formula	symmetry	theory	volume [Å³ per atom]	experiment
RbYS2	P63/mmc	HSE06 hybrid DFT	27.3	RbYS2 (R-3m): volume 26.95 Å³/atom (302 K, diffraction)
TaMoSe4	P-6m2, #187	vdW-DF-C09	21.2	-